DFT results

cadmium copper vanadium oxide (CdCuVO₄) in Cm, No. 8 by r2SCAN => formation energy -1.61 eV/atom
copper lead telluride (Cu₂PbTe₃) in Imm2, No. 44 by r2SCAN => formation energy -0.14 eV/atom
BaSrWMoO8 in I-4 by HSE06 => formation energy -2.62 eV/atom
MoSi2-type AlAu₂ by RPA@PBEsol (remark: doubtful: it includes the strain energy of another functional's geometry) => formation energy -0.33 eV/atom; vs expt.: AlAu2 (γ): formation enthalpy = -104.7 kJ/mol
indium gallium aluminum antimonide (InGaAl₂Sb₄) in P4̄m2, No. 115 by PBEsol => formation energy -0.09 eV/atom
Ba-Pt-Au compound BaPt₂Au₄ in I4/mmm, No. 139 by vdW-DF-cx => formation energy -0.34 eV/atom
tantalum niobium nitride (TaNb₃N₄) in Cmm2, No. 35 by HSE06 (remark: doubtful: it includes the strain energy of another functional's geometry) => formation energy -1.29 eV/atom
AlLaSSe in Pm, No. 6 by MACE-MPA-0 (machine-learned potential) => formation energy -1.39 eV/atom
La3FeGe in P4mm by r2SCAN => formation energy -0.22 eV/atom
AgO₃Sb in C2/m, No. 12 by r2SCAN+D4 => formation energy -1.18 eV/atom
Al₂GaIr₂PdTi₃ in Amm2, No. 38 by LDA (remark: doubtful: it includes the strain energy of another functional's geometry) => formation energy -0.82 eV/atom
H₂I₅In in P1, No. 1 by HSE06+D3(BJ) => formation energy -0.56 eV/atom
Al₃Cu₃Se₈Si in P4̄, No. 81 by WC (remark: doubtful: it includes the strain energy of another functional's geometry) => formation energy -0.56 eV/atom
CMo₂N₂Ti in P3m1, No. 156 by r2SCAN+rVV10 => formation energy -0.78 eV/atom
lanthanum thallium sulfide (LaTlS₂) in R3̄m, No. 166 by PET-MAD-S 1.6 (machine-learned potential) => formation energy -1.78 eV/atom
B₂GeO₆Zn in R3̄, No. 148 by PBEsol => formation energy -2.04 eV/atom
LiPbP in P4/nmm by r2SCAN => formation energy -0.35 eV/atom
cadmium mercury manganese telluride (Cd₃HgMn₂Te₆) in P3m1, No. 156 by r2SCAN (remark: not the ground state) => formation energy -0.51 eV/atom
hafnium molybdenum nitride (Hf₃MoN₄) in Pmm2, No. 25 by WC (remark: doubtful: it includes the strain energy of another functional's geometry) => formation energy -1.45 eV/atom
cesium lithium nickel fluoride (CsLiNiF₆) in P312, No. 149 by PBEsol => formation energy -2.20 eV/atom
rubidium lithium chloride (RbLiCl₂) in Cmcm, No. 63 by HSE06 => formation energy -2.02 eV/atom
cubic F₂Hg by LDA => formation energy -1.63 eV/atom; vs expt.: formation enthalpy = -422.6 kJ/mol (cubic, 298 K)
Ti-Mo-Ir-Al compound Ti₃Mo₃IrAl in R3, No. 146 by PBEsol => formation energy -0.41 eV/atom
lutetium hafnium zirconium nitride (Lu₄HfZrN₆) in C2/m, No. 12 by SOGGA11 (remark: doubtful: it includes the strain energy of another functional's geometry) => formation energy -1.78 eV/atom
barium aluminum oxide (BaAl₂O₄) in C2, No. 5 by PBEsol => formation energy -3.08 eV/atom; vs expt.: BaAl2O4 (P63): formation enthalpy = -2324 kJ/mol (298 K, Kubaschewski's thermochemical tables)
Mg-Y-Cu compound MgYCu₄ in F4̄3m, No. 216 by r2SCAN-L => formation energy -0.23 eV/atom
L21 AlHfPd₂ by LAK => formation energy -0.73 eV/atom
GeSi₅W₃ in C2, No. 5 by SevenNet-0 (machine-learned potential) => formation energy -0.31 eV/atom
Ta-Rh-Al compound TaRh₂Al in I4/mmm, No. 139 by HSE06 (remark: doubtful: it includes the strain energy of another functional's geometry) => formation energy -1.00 eV/atom
zirconium tin selenide (ZrSn₃Se₈) in R3̄m, No. 166 by r2SCAN+D3(BJ) => formation energy -0.67 eV/atom
tungsten molybdenum titanium carbide (WMoTiC₃) in P6̄, No. 174 by r2SCAN => formation energy -0.17 eV/atom
AlGaMgSSeTe₂ in P1, No. 1 by SevenNet-0 (machine-learned potential) => formation energy -0.76 eV/atom